| formula | space group | system | method | result | measured |
|---|---|---|---|---|---|
| NbMoS4 | P-6m2, No. 187 | +1% [11-20] uniaxial strain | PBE+D3(BJ) | cell parameter a 3.224 Å; cell parameter along the c axis 11.94 Å; calculated density 4.867 g/cm3; ⟨dNN⟩ 2.429 Å; shortest Mo–neighbor distance in the first coordination shell 2.411 Å; longest Mo–neighbour distance in the first coordination sphere 2.420 Å | - |
| Hf2ZrTiO8 | P-42m, No. 111 | biaxial ε∥ = -1.2%, (001) plane | r²SCAN | cell parameter a 4.978 Å; cell parameter along the c axis 5.112 Å; calculated density 8.179 g/cm3; ⟨dNN⟩ 1.980 Å; shortest Zr–neighbor distance in the first coordination shell 2.140 Å; longest Zr–neighbour distance in the first coordination sphere 2.252 Å | - |
| Zn3SSe2 | Imm2 | - | GGA-PBEsol | cell parameter a 3.921 Å; lattice constant b 11.77 Å; cell parameter along the c axis 5.541 Å; calculated density 5.017 g/cm3; ⟨dNN⟩ 2.362 Å | - |
| Ta6MnCoC8 | C2/m, No. 12 | biaxial ε∥ = -1%, (100) plane | GGA-PBEsol | cell parameter a 12.08 Å; lattice constant b 4.355 Å; cell parameter along the c axis 6.286 Å; calculated density 13.47 g/cm3; ⟨dNN⟩ 1.859 Å; shortest Co–neighbor distance in the first coordination shell 2.067 Å | - |
| TiZr2TaSe8 | C2/m, No. 12 | - | PBE+D3(BJ) | cell parameter a 24.85 Å; lattice constant b 3.597 Å; cell parameter along the c axis 6.232 Å; calculated density 6.424 g/cm3; ⟨dNN⟩ 2.626 Å; ∠(a, c) of the conventional cell 104.5 ° | - |
| Mg3BiPAs2 | P-6m2, No. 187 | - | GGA-PBEsol | cell parameter a 4.662 Å; cell parameter along the c axis 10.87 Å; calculated density 3.755 g/cm3; ⟨dNN⟩ 2.563 Å | - |
| Mg2CdZnO4 | C2/m | +1% biaxial strain in the (100) plane | GGA-PBEsol | cell parameter a 10.64 Å; lattice constant b 6.267 Å; cell parameter along the c axis 7.650 Å; calculated density 5.672 g/cm3; ⟨dNN⟩ 2.153 Å; shortest Mg–neighbor distance in the first coordination shell 2.174 Å | - |
| TaNbP2 | Imm2, No. 44 | - | GGA-PBEsol | cell parameter a 3.307 Å; lattice constant b 3.320 Å; cell parameter along the c axis 11.30 Å; calculated density 8.991 g/cm3; ⟨dNN⟩ 2.514 Å | - |
| tantalum phosphide | P-6m2, No. 187 | biaxial ε∥ = -1.5%, (11-20) plane | r²SCAN | cell parameter a 3.293 Å; cell parameter along the c axis 3.265 Å; calculated density 11.32 g/cm3; ⟨dNN⟩ 2.508 Å; shortest P–neighbor distance in the first coordination shell 2.508 Å; longest P–neighbour distance in the first coordination sphere 2.521 Å | unstrained TaP (NbAs type, I41md): density = 10.9 g/cm³ |
| BST50 | I4mm, No. 107 | - | GGA-PBEsol | cell parameter a 5.567 Å; cell parameter along the c axis 7.941 Å; calculated density 5.622 g/cm3; ⟨dNN⟩ 2.088 Å | - |
| Pb7GeO8 | Cm, No. 8 | - | rev-vdW-DF2 | cell parameter a 5.095 Å; lattice constant b 4.932 Å; cell parameter along the c axis 23.65 Å; calculated density 9.228 g/cm3; ⟨dNN⟩ 2.189 Å; ∠(a, c) of the conventional cell 90.55 ° | - |
| RbZnMnF6 | Imma, No. 74 | - | PBE+U | cell parameter a 7.242 Å; lattice constant b 7.793 Å; cell parameter along the c axis 10.32 Å | - |
| HZO | R-3m, No. 166 | - | GGA-PBEsol | cell parameter a 3.571 Å; cell parameter along the c axis 17.50 Å; calculated density 8.604 g/cm3; ⟨dNN⟩ 2.185 Å | - |
| LaNi9Si4 | I4/mcm, No. 140 | - | GGA-PBE | cell parameter a 7.850 Å; cell parameter along the c axis 11.44 Å | a = 7.868, c = 11.467 Å (polycrystal, X-ray powder diffraction) |
| HfTa2NbC4 | Cm, No. 8 | biaxial ε∥ = -1.5%, (001) plane | r²SCAN | cell parameter a 10.42 Å; lattice constant b 3.138 Å; cell parameter along the c axis 5.565 Å; calculated density 12.63 g/cm3; ⟨dNN⟩ 2.218 Å; shortest C–neighbor distance in the first coordination shell 2.204 Å | - |
| nickel monosilicide | Pmmn, No. 59 | +2.4% [010] uniaxial strain | GGA-PBEsol | cell parameter a 2.896 Å; lattice constant b 3.331 Å; cell parameter along the c axis 4.684 Å; calculated density 6.379 g/cm3; ⟨dNN⟩ 2.337 Å; shortest Ni–neighbor distance in the first coordination shell 2.337 Å | NiSi (Pmmn): a = 3.021 Å (synchrotron powder XRD, on the paper's own axes); unstrained NiSi (B31 (MnP type), Pnma): density = 5.86 g/cm³ |
| half-Heusler ScNiSb | - | - | GGA-PBE | cell parameter a 6.119 Å; calculated density 6.533 g/cm3; ⟨dNN⟩ 2.650 Å | a = 6.076 Å (half-Heusler, MgAgAs type, 300 K, powder X-ray diffraction) |
| LiFeP | P4/nmm, No. 129 | -1.5% [001] uniaxial strain | r²SCAN | cell parameter a 3.682 Å; cell parameter along the c axis 5.755 Å; calculated density 3.991 g/cm3; ⟨dNN⟩ 2.318 Å; shortest Li–neighbor distance in the first coordination shell 2.583 Å; longest Li–neighbour distance in the first coordination sphere 2.728 Å | unstrained LiFeP (P4/nmm): a = 3.696 Å (single crystal) |
| Cs2Ge2Cl3Br3 | Cm, No. 8 | P = 1 GPa | GGA-PBEsol | cell parameter a 7.535 Å; lattice constant b 7.522 Å; cell parameter along the c axis 10.69 Å; calculated density 4.151 g/cm3; ⟨dNN⟩ 2.745 Å; shortest Br–neighbor distance in the first coordination shell 2.585 Å | - |
| CsKY2Cd2N4 | I-42m, No. 121 | biaxial ε∥ = +1.6%, (001) plane | GGA-PBEsol | cell parameter a 5.992 Å; cell parameter along the c axis 13.18 Å; calculated density 4.425 g/cm3; ⟨dNN⟩ 2.455 Å; shortest K–neighbor distance in the first coordination shell 3.141 Å; longest K–neighbour distance in the first coordination sphere 3.210 Å | - |
| MnInAl | Fmmm, No. 69 | biaxial ε∥ = -1.6%, (010) plane | GGA-PBEsol | cell parameter a 5.443 Å; lattice constant b 8.456 Å; cell parameter along the c axis 8.999 Å; calculated density 6.310 g/cm3; ⟨dNN⟩ 2.561 Å; shortest In–neighbor distance in the first coordination shell 2.645 Å | - |
| TaVC2 | P63mc | at 5 GPa | GGA-PBEsol | cell parameter a 3.513 Å; cell parameter along the c axis 8.761 Å; calculated density 9.076 g/cm3; ⟨dNN⟩ 1.981 Å; average of the 4 shortest interatomic distances from the V site 2.007 Å | - |
| Te2V2O9 | Fdd2, No. 43 | biaxial ε∥ = +1%, (001) plane | GGA-PBE | cell parameter a 7.053 Å; lattice constant b 29.34 Å; cell parameter along the c axis 7.191 Å; calculated density 4.474 g/cm3; ⟨dNN⟩ 1.790 Å; shortest V–neighbor distance in the first coordination shell 1.622 Å | Te2V2O9 (Fdd2): a = 6.794, b = 28.01, c = 7.218 Å (diffraction, on the paper's own axes) |
| Na2FBr | Pmmn, No. 59 | biaxial ε∥ = -1.6%, (100) plane | GGA-PBE | cell parameter a 3.710 Å; lattice constant b 5.592 Å; cell parameter along the c axis 7.625 Å; calculated density 3.042 g/cm3; ⟨dNN⟩ 2.495 Å; shortest Na–neighbor distance in the first coordination shell 2.341 Å | - |